When Ge$_{3}$SeTe$_{2}$ (C2/m, #12) (at a pressure of 1 GPa) is calculated with HSE03, the calculated minimum direct band gap is 0.364 eV. We ran r2SCAN on monoclinic O$_{2}$Zr (uniaxially strained by +1.5% along [010], zero transverse strain) and found that its calculated minimum direct band gap is 4.194 eV. As measured, unstrained O2Zr (monoclinic, P21/c) has a smallest direct gap of 5.3 eV (electron energy loss spectroscopy).